Computed values

Calculations on TaAl$_2$ (space group Cmmm) with AM05 yield a N(E) within ~0.2 eV of E$_F$ of 0.460 states/eV per atom. Calculations on trigonal GaVC2 (space group P3m1) (+4.5% strain along [0001], no Poisson relaxation) with RPBE (remark: doubtful) yield a N(E) within ~0.2 eV of E$_F$ of 0.264 states/eV per atom. With CHGNet 0.3.0 (machine-learned potential), we obtain for Ni2GeO4 (space group Fd-3m) (+1.5% biaxial strain in the (001) plane, other dimensions held) a strain energy of 4.016 meV atom⁻¹ and an average in-plane stress (σ$_{xx}$ + σ$_{yy}$)/2 (tensile > 0) of 3.971 GPa. With PBEsol, we obtain for HFeO$_2$ (space group Cmcm) (remark: not the ground state) an enthalpy of formation of -1.14 eV/atom. Experiment gives it a formation enthalpy of -552 kJ/mol, or -1.43 eV/atom (lepidocrocite (γ)). With PBE+D3(BJ), we obtain for LiAsO$_2$ (space group P4mm) (in the unit cell of LiSbO$_2$) an avg. NN distance r$_{NN}$ of 1.968 Å and an average nearest-neighbor distance at the 4-coordinate As site of 2.018 Å. With r2SCAN, we obtain for BaCuF$_4$ (space group Cmc2$_1$) (remark: doubtful: this method may have relaxed the cell to another structure than the given one) a V/N of 14.1 Å^3/atom. In the lab, BaCuF4 (Cmc21) shows a volume of 14.46 Å³/atom (diffraction). With r2SCAN, we obtain for BaSnTi$_2$O$_6$ (space group Amm2) (remark: doubtful) a direction-averaged hole mass m$_h$ (harmonic mean) of 2.248 mₑ. Calculations on InGa$_3$Al$_2$N$_6$ (space group R3) ((0001)-plane biaxial strain: -3%) with HSE06@PBE yield a calculated minimum direct energy gap of 3.477 eV. With r2SCAN, we obtain for Sr$_2$HfTiO$_6$ (space group I4/m) (remark: doubtful) a CBM effective mass of 0.84 mₑ. With PET-OMat-S (machine-learned potential), we obtain for ordered In$_{0.5}$Al$_{0.5}$N (space group P3m1) (P3m1 configuration, 38% heteroatomic pairs) an enthalpy of formation of -0.59 eV/atom. Calculations on YScGa$_2$N$_4$ (space group P2/m) with LDA yield an average nearest-neighbor distance at the 6-coordinate Ga site of 2.167 Å. Calculations on ordered Hf$_{0.5}$Zr$_{0.5}$N (space group P4/mmm) with PBE yield a second-order elastic constant C$_{13}$ of 107.3 GPa, a second-order elastic constant C$_{33}$ of 558.3 GPa, a second-order elastic constant C$_{44}$ of 118.9 GPa, a ν (Hill average) of 0.251, a v$_L$ (polycrystal) of 6.711 km/s and a v$_t$ (polycrystal) of 3.871 km/s. With LDA, we obtain for Ba$_2$NiCl$_4$I$_2$ (space group I4/mmm) a largest local magnetic moment (spin contribution) of 1.305 μB. Calculations on GaBPAs (space group P3m1) with PET-MAD-S 1.6 (machine-learned potential) yield a bulk modulus B of 98 GPa. Calculations on a sheet of TlBr (+1.6% biaxial strain in its plane) with HSE06@PBE yield a conduction band minimum below the vacuum level of 2.34 eV. Calculations on Hg$_2$AsF (space group R3m) (at 2 gigapascals) with PBE yield a ΔV/V of -8.242 %. With SCAN, we obtain for AgCuAl$_2$Se$_4$ (space group I$\bar{4}$) (remark: doubtful: it includes the strain energy of another functional's geometry) an enthalpy of formation of -0.70 eV/atom. With PET-OMat-S (machine-learned potential), we obtain for EuTe (space group Fm-3m) a V/N of 35.2 Å^3/atom. Experimentally, EuTe (Fm-3m) has a volume of 35.68 Å³/atom (diffraction). With PET-OMAD-S+D3(BJ) (machine-learned potential), we obtain for NaSrIn$_3$P$_4$ (space group P$\bar{4}$3m) a V/N of 26.3 Å^3/atom. Calculations on KF (space group Fm$\bar{3}$m) with PBEsol yield a V/N of 18.7 Å^3/atom. In experiments on KF (Fm-3m), the volume is 19.11 Å³/atom (diffraction). Calculations on NaAuAs (space group P6$_3$/mmc) with PET-MAD-S 1.6 (machine-learned potential) yield a second-order elastic constant C$_{44}$ of 7.52 GPa, a ν (Hill average) of 0.360, a v$_L$ (polycrystal) of 2.970 km/s, a v$_t$ (polycrystal) of 1.389 km/s and a θ$_D$ from the mean sound velocity of 162.3 K. With PBEsol, we obtain for rock-salt BaS (space group Fm$\bar{3}$m) (+1% [110] uniaxial strain) a lowest zone-center optical phonon frequency (negative if imaginary) of 143.3 cm^-1. With PBEsol, we obtain for PbSi$_5$N$_8$ (space group R$\bar{3}$m) (remark: doubtful) a direction-averaged hole mass m$_h$ (harmonic mean) of 0.959 mₑ. Calculations on pyrite-type RuSe$_2$ with PBE (remark: without LO-TO splitting) yield a highest Γ-point phonon frequency of 267 cm^-1. With LDA, we obtain for Na2TaNbO6 (space group R3) (remark: without LO-TO splitting) a highest Γ-point phonon frequency of 938 cm^-1. Calculations on ordered Ga$_{0.5}$Al$_{0.5}$N (space group P3m1) with PBEsol yield a V/N of 10.9 Å^3/atom. With PBEsol, we obtain for Ti$_3$NiSi$_4$ (space group Pm) ((100)-plane biaxial strain: -3%) a N(E) within ~0.2 eV of E$_F$ of 0.451 states/eV per atom, a strain energy of 23.38 meV atom⁻¹ and an average in-plane stress (σ$_{xx}$ + σ$_{yy}$)/2 (tensile > 0) of -9.108 GPa. Calculations on YTaAg$_3$Ga$_3$ (space group P$\bar{4}$m2) with PBEsol yield a calculated band gap E$_g$ of 0.00 eV. With r2SCAN, we obtain for PtPdIr$_2$Si$_4$ (space group Pm) a DOS at E$_F$ of 0.132 states/eV per atom. With LDA, we obtain for InGaO3 (space group P63/mmc) (+1.6% biaxial strain in the (0001) plane) a V/N of 11.4 Å^3/atom. Experiment gives unstrained InGaO3 (P63/mmc) a volume of 11.42 Å³/atom (diffraction). Calculations on ordered Ta$_{0.8}$Nb$_{0.2}$N (space group Amm2) with PBEsol yield a N(E) within ~0.2 eV of E$_F$ of 0.045 states/eV per atom. Calculations on In$_2$AlAs$_3$ (space group I$\bar{4}$m2) with LDA yield a calculated band gap E$_g$ of 0.32 eV.